Calculated properties

r2SCAN run on Ba₃Ge₂Bi [Pmc2₁] finished: mean Bader basin volume (Ba) = 32.1 Å³, mean Bader basin volume (Ge) = 34.5 Å³, mean Bader basin volume (Bi) = 61.0 Å³
r2SCAN+rVV10 run on CdNH₂I [Pmma] finished: mean Bader basin volume (Cd) = 18.8 Å³, mean Bader basin volume (N) = 16.4 Å³, mean Bader basin volume (H) = 4.4 Å³, mean Bader basin volume (I) = 47.9 Å³
r2SCAN run on Al₃Zn₄La₂Ge [P4̄m2] finished: mean Bader basin volume (La) = 23.2 Å³, mean Bader basin volume (Zn) = 21.3 Å³, mean Bader basin volume (Al) = 14.8 Å³, mean Bader basin volume (Ge) = 22.9 Å³
r2SCAN run on PtLi₅O₅ [C2/m] finished: magnetisation = 0.11 T, spin polarisation at Fermi level = -91 %
GW (G0W0 from r2SCAN) run on IrSiTe [P2₁/c] finished: theoretical band gap = 1.45 eV
r2SCAN+U run on Sr2NbMoO6 [C2/m] finished: elastic constant (C44) = 52.5 GPa, elastic constant (C55) = 101 GPa, elastic constant (C66) = 45.8 GPa, elastic constant (C15) = 20.9 GPa, elastic constant (C25) = -30.2 GPa, elastic constant (C35) = -18.6 GPa
r2SCAN run on Cd₃Tb [P6₃/mmc] finished: volume = 23.2 Å³ per atom [lab value: volume 23.12 Å³/atom (diffraction)]
r2SCAN run on BiAg₂LaO₂Se₂ [P4mm] finished: electron mass (in the ab plane) = 0.16 m_e, electron mass (along c) = 0.57 m_e
r2SCAN shifted to the HSE06 gap run on Cu₂CaF₁₁ [I4/mcm] finished: refractive index at long wavelengths = 2.05, electronic permittivity = 4.22, refractive index at 589 nm = 2.35, birefringence at long wavelengths = 0.384, birefringence at 589 nm = 0.629, onset of direct absorption at 1 per μm = 2.58 eV
r2SCAN run on InF₂ [C2/m] finished: elastic constant (C11) = 62.9 GPa, elastic constant (C12) = 23.9 GPa, elastic constant (C13) = 45.2 GPa, elastic constant (C22) = 85.2 GPa, elastic constant (C23) = 64.0 GPa, elastic constant (C33) = 91.7 GPa
r2SCAN run on Pt₄Fe [R3̄m] finished: states at the Fermi level = 0.94 per eV per atom
r2SCAN with spin–orbit coupling run on LiSbBr₄ [P2/m] finished: valence spin splitting = 0.00 meV, valence spin splitting coefficient α = 0.00 eV Å, conduction spin splitting = 0.00 meV, conduction spin splitting coefficient α = 0.00 eV Å
r2SCAN run on Ti2CoNi9 [P4/mmm] finished: reflectance (450 nm) = 67 %, reflectance (550 nm) = 65 %, reflectance (633 nm) = 65 %, reflectance (650 nm) = 66 %
r2SCAN run on ZnMo [I4/mmm] finished: interband ε2 (3 eV) = 18, interband ε2 (5 eV) = 12
r2SCAN+rVV10 run on CuCaCl₃ [C2/c] finished: mean electron mass = 0.65 electron masses
r2SCAN run on Ga₉KFr₂ [I4̄m2] finished: electron mass (in the ab plane) = 0.14 m_e, electron mass (along c) = 0.56 m_e